First-principles data

Within r²SCAN+rVV10, S in an interstitial position (S_i) in Nb2Te3 in C2/m, no. 12 is found to have a ΔV on adding one S atom of 111.4 Å³ and a M_tot(host cell + one S atom) − M_tot(host cell) of 0.00 μ_B.
K3Ni2O4 in Cmcm, no. 63 was studied in r²SCAN+U (remark: the magnetic order is undecided), where its largest local moment equals 0.76 μ_B, its net magnetization equals 0.08 T and its E(lowest non-FM order) − E(FM) equals 0.0 meV per magnetic atom.
Within r²SCAN+rVV10, the (0001) surface of Ba2RhGa in R3m is found to have a surface energy γ of 0.29 J/m².
Within DFT-r2SCAN, In3AsSe6 in P-1 is found to have an optical dielectric constant calculated with r2SCAN of 8.67.
The (10-2) face of BiSb3Se6 in P21/m, no. 11 (slab: large) was studied in learned potential, on a structure that it relaxed and DFT didn't, where its CO adsorption energy from a machine learning potential (structure relaxed with that potential, not DFT) equals -0.15 eV.
wadsleyite-type manganese(II) orthogermanate was studied in DFT-r2SCAN, where its incompressibility equals 160 GPa. As measured, Mn2GeO4 (olivine, Pnma) has a bulk modulus of 123 GPa (powder, 300 K, high-pressure synchrotron x-ray diffraction).
Within spin-polarised G₀W₀@r²SCAN+U (with r²SCAN+U's spin-orbit coupling added), spinel iron(II) orthogermanate (start: r²SCAN+U) is found to have an onset of empty d states above the conduction band bottom in r2SCAN+U-based G0W0 with spin-orbit interaction of 1.27 eV.
Within r²SCAN+rVV10, the (21-30) face of hexagonal zinc monosulfide is found to have a surface energy γ of 0.65 J/m².
Au3In20NbSe32 in Cm, no. 8 was studied in r²SCAN+rVV10, where its incompressibility equals 31 GPa.
CrDySe3 in Pnma, no. 62 was studied in r²SCAN+rVV10, where its mean atomic volume equals 21.0 Å3/atom.
Co3GeMn2 in P-3m1, no. 164 was studied in DFT-r2SCAN, where its ΔE_f equals -0.23 eV atom⁻¹.
The (110) face of Ag2CuSbSe4 in I-42m, no. 121 was studied in r²SCAN+rVV10, where its surface energy γ equals 0.38 J/m².